First-principles data

| crystal | symmetry | system | experiment | functional | remark | calculated bandgap energy [eV] |
|---|---|---|---|---|---|---|
| Nb2WTaS8 | P3m1, #156 | - | - | r2SCAN+D3(BJ) | - | 0.00 |
| CaSrRbO6I | R3, #146 | under 2.5 GPa | - | PBEsol0 | - | 5.73 |
| Sn3Cu2In | P-6m2 | on the lattice of Ag3Cu2In | - | HSE06 | - | 0.00 |
| InNi3 | P63/mmc, #194 | +3% equibiaxial strain in (11-20) | unstrained InNi3 (P63/mmc): band gap 0 eV (a metal, no gap) | HISS | doubtful: the cell isn't fully relaxed | 0.00 |